DFT results

* famatinite-type In0.75Ga0.25As: DFT (r2SCAN) elastic Debye temperature θ_D 268.8 K
* orthorhombic InGaAl3As5 (Imm2): PET-MAD-S 1.6 (machine-learned potential) elastic Debye temperature θ_D 329.6 K
* tetragonal Pb2F2ClBr (P4mm): DFT-PBEsol elastic Debye temperature θ_D 192.3 K
* rhombohedral ZnAlPSe (R3m): DFT-PBEsol elastic Debye temperature θ_D 369.1 K
* monoclinic OsSbS (P2_1/c): DFT (r2SCAN) elastic Debye temperature θ_D 405.4 K
* orthorhombic LiCa2Mg3Au6 (Cmmm): MACE-MPA-0 (machine-learned potential) elastic Debye temperature θ_D 187.8 K
* tetragonal BeNa2SnS4 (I-4): DFT-PBEsol elastic Debye temperature θ_D 248.4 K
* tetragonal Rh2PdAl (P4/mmm): hybrid DFT (HSE06) elastic Debye temperature θ_D 394.2 K
* orthorhombic EuMg2Ag (Cmcm): PET-OMat-S (machine-learned potential) elastic Debye temperature θ_D 209.2 K
* tetragonal CdInAlTe4 (I-4): HISS+SOC elastic Debye temperature θ_D 177.8 K
* orthorhombic Zn2ScNO2 (Cmc2_1): DFT-PBEsol elastic Debye temperature θ_D 390.9 K
* Ta2MoPd (P4/mmm): hybrid DFT (HSE06) elastic Debye temperature θ_D 305.9 K
* orthorhombic TiVW2N4 (Pmm2): DFT-PBEsol elastic Debye temperature θ_D 704.9 K
* monoclinic Fr3Cs3H2Cl4 (C2/m): DFT-PBEsol elastic Debye temperature θ_D 118.1 K
* orthorhombic CdZn2STe2 (C222): DFT-PBEsol elastic Debye temperature θ_D 230.6 K
* CuZr2N (R3m): DFT-PBEsol elastic Debye temperature θ_D 361.3 K
* tetragonal Ba2ZnAl (P4/mmm): DFT-PBEsol elastic Debye temperature θ_D 198.9 K
* tetragonal Sc2HfAg (P4/mmm): hybrid DFT (HSE06) elastic Debye temperature θ_D 277.6 K
* body-centered tetragonal In: DFT-PBEsol elastic Debye temperature θ_D 117.2 K; vs expt.: Debye temperature = 109 K (tetragonal)
* tetragonal ordered Ca0.25Sr0.75S (P4/mmm): DFT (r2SCAN) elastic Debye temperature θ_D 363.9 K
* rhombohedral BeMg3S2Te2 (R3m): DFT-PBEsol elastic Debye temperature θ_D 260.4 K
* Zn3Al2Te6 (R3): DFT-PBEsol elastic Debye temperature θ_D 211.1 K
* tetragonal MgHf2Zr (P4mm): DFT-PBEsol elastic Debye temperature θ_D 253.1 K
* tetragonal Al2Se5 (I4/m): AM05 elastic Debye temperature θ_D 248.9 K
* orthorhombic Sr2Cu (Pnnm): HISS elastic Debye temperature θ_D 164.4 K
* tetragonal Zr3Ni (P4/mmm): hybrid DFT (HSE06) elastic Debye temperature θ_D 313.4 K
* tetragonal CsCd4P2As (P4/mmm): DFT-PBEsol elastic Debye temperature θ_D 191.7 K
* alpha-NiS (P6_3/mmc): PET-OMAD-S (machine-learned potential) elastic Debye temperature θ_D 263.6 K; vs expt.: Debye temperature = 373 K (calorimetric, low-temperature heat capacity)
* NbAu3 (P4/mmm): HISS elastic Debye temperature θ_D 223.7 K
* tetragonal VPd2Cu (P4/mmm): vdW-DF3-opt1 elastic Debye temperature θ_D 383.5 K
* rhombohedral BaSrSbI (R3m): optB88-vdW elastic Debye temperature θ_D 166.6 K
* tetragonal LiAlI4 (I-4): DFT-PBEsol elastic Debye temperature θ_D 91.05 K